DFT results

In the lab, NaFeO2 (R-3m) shows a saturation moment per atom of 1.25 μB (in a saturating field, pulsed-field magnetization to 25 T). In the lab, NaFeO2 (β, Pna21) shows an ordered moment of 4.2 μB (for Fe, 290 K). DFT-PBE predicts that alpha-NaFeO2 (R-3m) has a largest site-resolved magnetic moment of 3.64 μ_B, a saturation magnetic polarisation Js of 0.00 T and an energy change from FM to the most stable non-FM ordering of -129 meV per magnetic atom.